First-principles data

Calculations on Zn6SSe2Te3 (space group P3m1) with DFT-HSE06 (remark: doubtful: it includes the strain energy of another functional's geometry) yield an enthalpy of formation of -0.71 eV per atom.
Calculations on chalcopyrite As2SnZn (space group I-42d) with DFT-HSE06 yield a computed largest energy gap near the Fermi level of 0.692 eV and a computed ε(lowest unoccupied) − ε(highest occupied) of 0.692 eV. When As2SnZn (I-42d) is measured, the band gap is 0.59 eV (single crystal).
With DFT-r2SCAN, we obtain for monoclinic AgPt4 (space group C2/m) a shortest nearest-neighbor distance of 2.759 Å.
Calculations on a (100)-oriented tetragonal Mg2P4SiSn surface (space group I-4) (8.7-Å-thick slab) with DFT-HSE06 yield a surface energy σ of 1.03 J m-2.
With WC, we obtain for KHg4BiAs2 (space group P4mm) (remark: doubtful: it relaxed to a cell whose proportions differ from the given one's by over 8%) a N(E) within ~0.4 eV of E_F of 0.393 states/eV per atom and an alloy formation enthalpy from the P4/mmm parent compounds KHg4Bi3 and KHg4As3 of 18.94 meV per atom.
Calculations on monoclinic Cd2Mg3Se3Te3Zn (space group Cm) with DFT-PBEsol (remark: doubtful) yield an ε_∞ (isotropic average) of 6.672 and a static refractive index n(0) averaged over directions of 2.583.
Calculations on hexagonal Cl2INa (space group P63/mmc) with DFT-HSE06 yield a volume per atom of 33.1 Å3/atom.
With DFT-HSE06, we obtain for the (10-11) surface of SrTiO3 (space group R-3) (17.8 Å film) a computed E_g (direct) of 4.608 eV. In the lab, bulk SrTiO3 (Pm-3m) shows a smallest direct gap of 3.85 eV (spectroscopic ellipsometry at room temperature).
With MS-PBEl, we obtain for neutral carbon at an interstitial site (C_i) in orthorhombic Al6Ni5Pt (space group Cmmm) (36-atom supercell, referenced to the pure elements) (remark: doubtful: it includes the strain energy of another functional's geometry) a defect formation energy of 3.03 eV.
With DFT-PBEsol, we obtain for a neutral yttrium interstitial (Y_i) in tetragonal B2IrN2NiY2 (space group P-4m2) (calculated in a cell of 32 atoms) a N(E) within ~0.4 eV of E_F of 0.299 states/eV per atom.
Calculations on tetragonal GeSi7TaW3 (space group P4mm) with DFT (LDA) (remark: doubtful: it includes the strain energy of another functional's geometry) yield an enthalpy of formation of -0.38 eV per atom.
With rev-vdW-DF2, we obtain for tellurium at the sulfur position (Te_S) (3-fold site) in monoclinic CuLaS2 (space group P21/c) (1-in-16 replacement) a computed largest energy gap near the Fermi level of 1.107 eV and a computed ε(lowest unoccupied) − ε(highest occupied) of 1.107 eV.
With DFT-r2SCAN, we obtain for cadmium at the gold position (Cd_Au) in rhombohedral Au2Sn3 (space group R-3c) (1-in-12 replacement) an a of 7.325 Å, a cell length c of 16.31 Å, a ⟨d⟩ from the doped site to its 7 NNs of 2.939 Å and a ΔV/V (per-atom volumes) of 1.178 %.
Calculations on germanium at the aluminum position (Ge_Al) in tetragonal AlPd3 (space group I4/mcm) (1-in-8 replacement) with TM yield a N(E) within ~0.4 eV of E_F of 0.565 states/eV per atom.
With DFT-PBEsol, we obtain for Sc substituting for Gd (site 1 of 3) in monoclinic Gd2O3 (space group C2/m) (1 in 12) (remark: doubtful: a label or description may not fit the structure that was computed) a ⟨d⟩ from the doped site to its 7 NNs of 2.382 Å.
With DFT-PBEsol, we obtain for TaB2 (space group I41/amd) a frequency of the lowest Γ-point optical mode (negative values denote imaginary frequencies) of 148.3 cm⁻¹.